DFT results

According to r²SCAN+rVV10, RbSrSbCl$_6$ (P312) has an electron effective mass in the ab plane of 1.6 mₑ and an electron mass parallel to the c-axis of 1.1 mₑ. At the r²SCAN level, Sr2Pt4Zn3Al (P-4m2) shows a distance between the nearest platinum and aluminum atoms of 2.53 Å, a distance between the nearest platinum and zinc atoms of 2.53 Å and a distance between the nearest strontium and zinc atoms of 3.25 Å. At the r²SCAN level, BaSm$_2$O$_4$ (Pnma) shows a Ba 5p orbital occupancy per atom of 5.9, a centroid of the occupied Ba 5p PDOS (E$_{VBM}$ = 0) of -10.75 eV, a Sm 5d orbital occupancy per atom of 1.3, a centroid of the occupied Sm 5d PDOS (E$_{VBM}$ = 0) of -1.81 eV, an O 2p orbital occupancy per atom of 5.0 and a centroid of the occupied O 2p PDOS (E$_{VBM}$ = 0) of -1.21 eV. At the r²SCAN level, skutterudite PrOs$_4$As$_{12}$ shows a Pr 5d orbital occupancy per atom of 2.1, an Os 5d orbital occupancy per atom of 7.1, a DOS-weighted average of E − E$_F$ over occupied Os 5d states of -2.14 eV, an As 4s orbital occupancy per atom of 1.6, a DOS-weighted average of E − E$_F$ over occupied As 4s states of -10.76 eV and an As 4p orbital occupancy per atom of 3.3. According to HSE, Sr$_2$MnSnO$_6$ (Fm$\bar{3}$m) has a computed smallest valence-to-conduction band separation at the same k-point of 2.20 eV and a computed E$_g$^SOC of 2.07 eV. At the r²SCAN+rVV10 level, CsPaSe$_2$ (P2$_1$/m) shows a Drude plasma energy ħΩ_p of 0.66 eV, an RMS Fermi velocity of 0.98 ×10⁵ m/s, a ρ·λ of 143 ×10⁻¹⁶ Ω m², a lowest plasma frequency ω$_p$ of 0.28 eV, a largest principal plasma frequency of 0.93 eV and an electrical resistivity times electron mean free path (ρ·λ) for transport along the best axis of 74.9 ×10⁻¹⁶ Ω m². According to r²SCAN+rVV10, C$_{10}$H$_{10}$Cl$_2$N$_2$ (C2/c) has a valence-band hole effective mass at an angle of 12° to the reciprocal axis a* of 4.0 mₑ, a hole effective mass at 12° from the c axis of 32 mₑ and a hole effective mass along the b axis of 42 mₑ. When SrSi6N8 (Imm2) is measured, the band gap is 3.6 eV (powder, diffuse reflectance edge). According to HSE, SrSi$_6$N$_8$ (Imm2) has a computed smallest valence-to-conduction band separation at the same k-point of 4.87 eV and a computed E$_g$^SOC of 4.46 eV. At the r²SCAN level, NpCu$_4$Al$_8$ (I4/mmm) shows an average atomic basin volume of neptunium from Bader analysis of 21.8 Å³, an average atomic basin volume of copper from Bader analysis of 17.8 Å³ and an average atomic basin volume of aluminum from Bader analysis of 12.8 Å³. According to r²SCAN, Nb$_2$S (C2/m) has a Nb 4d orbital occupancy per atom of 4.2, a DOS-weighted average of E − E$_F$ over occupied Nb 4d states of -2.45 eV, a S 3p orbital occupancy per atom of 4.4 and a DOS-weighted average of E − E$_F$ over occupied S 3p states of -5.40 eV. At the r²SCAN level, Sr$_4$Pd$_2$Ga$_3$ (C2/m) shows a formation energy per atom of -0.53 eV atom⁻¹. According to r²SCAN, Ca$_2$LaNi (Cmcm) has a La local moment of 0.05 μB. At the r²SCAN level, BaSrAgZn (Amm2) shows a volume-normalized absorption cross section of a small nanosphere in water (400–700 nm) of 42 μm²/μm³ and a volume-normalized absorption cross section of a small nanosphere in water (700–1350 nm) of 6.2 μm²/μm³. According to r²SCAN, HfNiAl$_2$ (Cmcm) has a volume-normalized absorption cross section of a small nanosphere in water (400–700 nm) of 14 μm²/μm³ and a volume-normalized absorption cross section of a small nanosphere in water (700–1350 nm) of 4.2 μm²/μm³. At the r²SCAN + SOC level, GeF4 (I4/mmm) shows a spin splitting of the valence band of 0.00 meV, an α (VB spin splitting) of 0.00 eV Å, a conduction-band spin splitting of 0.00 meV and a conduction-band spin-splitting constant α of 0.00 eV Å. At the HSE level, CoPdPt$_2$O$_6$ (Cmmm) shows a maximum absolute local magnetic moment on Co (atomic-sphere integration) of 2.68 μB.